RbBaCl₃ in R3̄ was studied in DFT-r2SCAN, where its electron band mass equals 0.48 mₑ. MnIr₄Ge₆ in I4̄2m was studied in DFT-PBEsol (remark: not the ground state), where its ΔE_f equals -0.2 eV per atom. Within MACE-MPA-0 (machine-learned potential), Yb₄Bi₂O in I4/mmm (remark: without LO-TO splitting) is found to have a highest Γ-point phonon frequency of 271 cm⁻¹. Within HSE06+D3, CS₂ in P4₂/mnm (pressurized to 1.5 GPa) is found to have a calculated minimum direct energy gap of 3.604 eV. PtPd₂Ge₄ in R3̄m was studied in r2SCAN+rVV10, where its ΔE_f equals -0.3 eV per atom. Within DFT-PBEsol, PtHgF₆ in R3̄ (remark: without LO-TO splitting) is found to have a highest Γ-point phonon frequency of 579 cm⁻¹. Within DFT-r2SCAN, Ni4Cu5 in I4/mmm is found to have a calculated band gap of 0.0 eV. Li₃CeSb₂ in P3̄m1 (+3.6% shear deformation between [112̄0] and [11̄00]) was studied in DFT-PBEsol, where its magnetic moment equals 0.2 μB per atom. Measurements on unstrained Ni0.5Pt0.5 (alloy, Fm-3m) find an ordered moment of 0.28 μB (for Ni, magnetic diffuse neutron scattering). NiPt in P2/m (uniaxially strained by +3% along [001], zero transverse strain) was studied in DFT-PBEsol, where its mean density of states in a window of roughly ±0.4 eV centred on E_F equals 1.506 states/eV per atom, its spin polarization near the Fermi level equals -43.43 %, its largest on-site spin moment equals 0.773 Bohr magnetons, its strain energy equals 13.03 meV per atom and its uniaxial stress (tension positive) equals 10.26 GPa. Nb₂CrMn₃Co₆ in C2/m was studied in PET-OMat-S (machine-learned potential), where its ΔE_f equals 0.0 eV per atom. Ti₅In₃ in P6₃/mcm was studied in SevenNet-0 (machine-learned potential), where its lowest zone-centre optic mode frequency (negative when imaginary) equals 52.39 cm⁻¹. Within DFT-PBEsol, TaNb₅Mo₆ in Immm is found to have an atomic volume of 16 Å³/atom. Within WC, SrSbS₄ in P1̄ is found to have an atomic volume of 25 Å³/atom. Within DFT (LDA), Ti₂Ta₃Si₄ in P2₁/c (lattice fixed to that of Hf₂Ta₃Si₄) is found to have a mean density of states in a window of roughly ±0.4 eV centred on E_F of 0.480 states/eV per atom. Zr₅FeZn₄ in P4/mmm was studied in DFT-PBEsol, where its ΔE_f equals -0.3 eV per atom. Within MS1, Hg₅BeS₃Se₃ in P3m1 (remark: doubtful: it includes the strain energy of another functional's geometry) is found to have a ΔE_f of -0.2 eV per atom.